First-principles data

compound	symmetry	case	method	remark	result	expt.
KYS2	P-3m1	-	rMS-RPBEl	-	formation energy from the elements -1.87 eV atom⁻¹	-
ferroelectric LiTaO3	No. 161	-0.8% biaxial strain in the (10-10) plane	r2SCAN meta-GGA	-	strain energy 1.307 meV atom⁻¹; average in-plane normal stress (+ tensile, − compressive) -2.513 GPa	-
CdSe	No. 160	-	SCAN+rVV10	-	formation energy from the elements -0.67 eV atom⁻¹	CdSe (α, P63mc): formation enthalpy = -142.6 kJ/mol, or -0.739 eV/atom (298.15 K, Knudsen/torsion effusion)
HfGe3Zr4N2	No. 69	-	r2SCAN meta-GGA	without LO-TO splitting	highest Γ-point phonon frequency 594 cm⁻¹	-
CaZn3S2Se2	No. 38	-	r2SCAN meta-GGA	-	formation energy from the elements -1.15 eV atom⁻¹	-
TiNbVBi	I4/mmm	+1% biaxial strain in the (100) plane	r2SCAN meta-GGA	-	c-axis length 12.09 angstrom; mass density 9.049 g/cc; nearest-neighbor distance averaged over all atoms 2.796 angstrom; shortest center-to-vertex distance in the Bi coordination polyhedron 2.952 angstrom; longest Bi–neighbour distance in the first coordination sphere 3.024 angstrom; (100) out-of-plane strain -0.816 %	-
Mg2Sc2Ni	No. 139	-	DFT (PBEsol)	-	elastic tensor component C33 68.42 GPa; elastic tensor component C44 48.79 GPa; Poisson's ratio νH in the Hill approximation 0.259; polycrystalline longitudinal elastic wave velocity vl 5.657 km s⁻¹; polycrystalline shear wave velocity 3.226 km s⁻¹; Debye temperature ΘD from the average sound velocity 395.4 K	-
AsP	No. 164	-	r²SCAN+D3(BJ)	-	density of states within about 0.4 eV of the Fermi energy 0.114 states/eV per atom	-
CdZn3O4	R-3m	-	r2SCAN meta-GGA	-	lowest ω_opt(Γ) (< 0 if imaginary) 81.42 cm⁻¹	-
In2GaP2As	No. 5	-	HSE06 hybrid DFT	-	highest Γ-point phonon frequency of the simulation cell 347.9 cm⁻¹; mixing energy relative to Ga3P2As and In3P2As in the C222 structure 13.07 meV atom⁻¹	-
Ta5Pt	No. 65	-	MACE-MPA-0 (machine-learned potential)	-	lowest ω_opt(Γ) (< 0 if imaginary) 71.87 cm⁻¹	-
V2GeSi3	Amm2	-	PET-MAD-S 1.6 (machine-learned potential)	-	lowest ω_opt(Γ) (< 0 if imaginary) 182.7 cm⁻¹	-
AuSn2	No. 58	-	r2SCAN meta-GGA	-	cell volume per atom 25.3 Å3/atom	AuSn2 (Pbca): volume = 23.88 Å³/atom (diffraction)
InAl5N4As2	No. 146	+1.6% biaxial strain in the (0001) plane	DFT-LDA	-	cell volume per atom 15.7 Å3/atom	-
TaW2MoP4	No. 187	-	mBEEF	-	density of states within about 0.2 eV of the Fermi energy 0.389 states/eV per atom	-
HfZr2SiO8	No. 121	-	r2SCAN meta-GGA	-	formation energy from the elements -3.55 eV atom⁻¹	-